First-principles data

Calculations on Mg2CoV2O8 (Cmce) with HSE06, on the structure from r²SCAN+U, of the electrons alone, at long wavelengths yield a birefringence δ of 0.098 and a real part of the refractive index of 1.966.
Calculations on π-ErBO3 with r²SCAN+rVV10 yield an atomic volume of 10.5 Å³ per atom. Measurements on it find a volume of 10.79 Å³/atom (293 K, diffraction).
With DFT-r2SCAN, we obtain for Sr3AlO4F (#140) a r2SCAN Boltzmann-transport lattice thermal conductivity κl along the best-conducting direction at 300 K of 1.94 W/(m·K).
Calculations on the (2 0 1) face of Nb3Mo3AlSn (#25) with r²SCAN+rVV10 yield an E_surf of 2.72 J/m2.
Calculations on BaCd (#221) with r²SCAN+rVV10 yield a calculated density of 5.61 g cm⁻³, a ΔE vs. competing phases of -23 meV per atom, an atomisation energy per atom of 2.12 eV/atom and a total density of states (TDOS) at EF of 0.69 per eV per atom.
Calculations on LiYAg2Sb2 (#164) with DFT-r2SCAN yield an E_f of -0.61 eV/atom.
With DFT-r2SCAN, we obtain for the (110) surface of AgCdSeF (Pmma) (remark: perhaps lowered by a distortion) an E_surf of 0.26 J/m2.
With r²SCAN+rVV10, we obtain for cubic Ho2O3 (remark: 4f moments left out) a magnetic moment per atom of 0.00 μB/atom.
With r²SCAN+rVV10, we obtain for KPd2As2 (#139) a compression modulus of 76 GPa.
Calculations on Rb2Sn2O3 (#166) with r²SCAN+rVV10 yield an atomic volume of 22.6 Å³ per atom. When it is measured, the volume is 23.07 Å³/atom (diffraction).
Calculations on Y11Ge10 (#139) with r²SCAN, from the optical spectrum yield an ωp,intra of 1.29 eV.
With an optimally tuned hybrid (PBE-based, with a spin-orbit correction), we obtain for triclinic Sr2V2O7 an offset of the lowest direct gap above the band gap, calculated with the optimally tuned hybrid of 0.04 eV.
Calculations on In4SbTe3 (#139) with r²SCAN+rVV10 yield an E_f of -0.34 eV/atom.
With DFT-r2SCAN, we obtain for FeCo4Al3 (Im-3m) an atomic volume of 11.3 Å³ per atom.
Calculations on NdAg3Te3 (#148) with DFT-HSE06 (remark: 4f levels left out) yield a calculated smallest direct gap of 1.79 eV.
Calculations on Lu2MgS4 thiospinel with DFT-HSE06 yield a calculated smallest direct gap of 2.89 eV, a calculated density of 5.04 g cm⁻³ and a ΔE vs. competing phases of -14 meV per atom.
With Ziman's formula (on r²SCAN's electron-phonon coupling, with PBEsol's spin-orbit correction), we obtain for Y3Mg2Os (#65) a relative increase in electron-phonon resistivity with temperature at 300 K in r²SCAN (spin-orbit correction included, if any) of 0.359 % per K.
With DFT-r2SCAN, we obtain for Ni7Al (#225) an E_f of -0.19 eV/atom.
With phonons alone in r²SCAN, at 300 K, we obtain for Y5BSe4 (#87) an electron mean free path λ at 300 K (r2SCAN) of 7.5 nm.
Calculations on HfTaB2 (Amm2) with DFT-r2SCAN yield a shear modulus μ of 197 GPa and a modulus of elasticity of 467 GPa.
Calculations on Sc2NiSi (#38) with DFT-r2SCAN yield an atomic volume of 17.4 Å³ per atom.
Calculations on SmPdAl (Pnma) with DFT-r2SCAN yield an atomic volume of 20.5 Å³ per atom.
Calculations on HgGeS (Pmmn) with G0W0@r²SCAN yield a G0W0/r2SCAN relative band narrowing at EF of -15 %, a r2SCAN+G0W0 occupied QP bandwidth of 9.90 eV and a Z(EF) from r2SCAN-based G0W0 of 0.756.
With DFT-r2SCAN, we obtain for HoPt2Si (#62) an E_f of -1.27 eV/atom.